DFT results

compound, space group, case, functional, remark, result, measured
MnFe2Ge (manganese iron germanide), "P4/mmm, tetragonal", -, TM, -, magnetization M 1.52 μB per atom, "MnFe2Ge (hexagonal DO19, P63/mmc): saturation moment per atom 1.255 μB (5 K, vibrating sample magnetometry)"
intermetallic Sr2AlInBi4, "Pmma, orthorhombic", 2 + 2 superlattice, DFT (PBEsol), -, bulk modulus 43 GPa, -
CeAgOS, "P4/nmm, tetragonal", -, r2SCAN meta-GGA, -, electronic density of states near the Fermi level (within about 0.4 eV) 0.773 states/eV per atom; spin polarisation near the Fermi level 88.38 %; largest on-site spin moment 0.883 μB, -
intermetallic FeCo2Ni2, "P4/m, tetragonal", 1 + 1 superlattice, DFT (PBEsol), -, electronic density of states near the Fermi level (within about 0.4 eV) 1.064 states/eV per atom; spin polarisation near the Fermi level -55.30 %; largest on-site spin moment 2.654 μB, -
Eu4As2O, "I4/mmm, tetragonal", -, r2SCAN meta-GGA, -, electronic density of states near the Fermi level (within about 0.4 eV) 1.752 states/eV per atom; spin polarisation near the Fermi level 99.39 %; largest on-site spin moment 6.592 μB, -
ZrS2 (zirconium sulfide), "Fm-3m, cubic", -, LAK, -, E_onset (α = 10 μm⁻¹) 1.655 eV; optical reflectivity at a wavelength of 589 nm 35.15 %; RI at 589 nm 3.660; absorption index k at 589 nm 0.926; RI at 193 nm 1.036; absorption index k at 193 nm 2.204, ZrS2 (P-3m1): refractive index 3.14 (in the basal plane)
Cr3Ge (chromium germanide), "Pm-3n, cubic", -, WC, -, electronic density of states near the Fermi level (within about 0.4 eV) 0.771 states/eV per atom, -
HfTi2AlN (hafnium titanium aluminum nitride), "Cmcm, orthorhombic", -, optB86b-vdW, -, electronic density of states near the Fermi level (within about 0.4 eV) 0.581 states/eV per atom, -
intermetallic Ni4CuAu, "P-3m1, trigonal", 1 + 1 superlattice, EAM (force field), -, bulk modulus 136 GPa, -
Co2NiPdSi4 (cobalt nickel palladium silicide), "P1, triclinic", 2 + 2 superlattice, DFT (PBEsol), -, calculated VBM–CBM gap 0.00 eV, -
α-cristobalite SiO2, "P41212, tetragonal", -, r2SCAN meta-GGA, -, electron band mass 0.53 m₀, "SiO2 (amorphous): electron mass 0.5 m_e (film, tunnelling effective mass, thermally grown thin oxide, Fowler-Nordheim tunnelling)"
B1 InAs, -, -, SOGGA, -, average volume per atom 22.2 Å^3/atom, InAs (F-43m): volume 27.79 Å³/atom (diffraction)
intermetallic Co4Ag2AlSn, "P4/mmm, tetragonal", 2 + 2 superlattice, r2SCAN meta-GGA, doubtful: it relaxed to a cell whose proportions differ from the given one's by over 8%, formation energy 0.22 eV/atom, -
orthorhombic NiGe, Pnma, -, r2SCAN meta-GGA, -, average volume per atom 13.3 Å^3/atom, volume 13.40 Å³/atom (diffraction)
MnRu2Sb, P4/mmm, -, DFT-LDA, -, electronic density of states near the Fermi level (within about 0.4 eV) 0.661 states/eV per atom; spin polarisation near the Fermi level 47.57 %; largest on-site spin moment 3.322 μB, "MnRu2Sb (Fm-3m): ordered moment 4.4 μB (for Mn, neutron diffraction)"
Ti4AlGaO2 (titanium aluminum gallium oxide), "P-6m2, hexagonal", 1 + 1 superlattice, BEEF-vdW, -, formation energy -1.47 eV/atom, -
Mo2AsP, "Pmm2, orthorhombic", 3 + 3 superlattice, DFT (PBEsol), -, average volume per atom 15.0 Å^3/atom, -
BaAuSn, Pnma, -, HISS, -, calculated VBM–CBM gap 0.00 eV, -
CaMgZn2O2S2, "P3m1, trigonal", 1 + 1 superlattice, SevenNet-0 (machine-learned potential), -, average volume per atom 16.5 Å^3/atom, -
intermetallic NbPd2, "Immm, orthorhombic", -, TPSS, -, formation energy -0.44 eV/atom, -
SrFeCoP2 (strontium iron cobalt phosphide), "I-4m2, tetragonal", -, DFT (PBEsol), -, average volume per atom 15.8 Å^3/atom, -
half-Heusler YbPtSb, -, -, HISS, -, average volume per atom 24.1 Å^3/atom, -
LaBrClI, "P-1, triclinic", 2 + 2 superlattice, revTPSS, doubtful: it includes the strain energy of another functional's geometry, formation energy -2.12 eV/atom, -
intermetallic IrAl5, "P4/mmm, tetragonal", -, HSE06 hybrid DFT, -, electronic density of states near the Fermi level (within about 0.4 eV) 0.264 states/eV per atom, -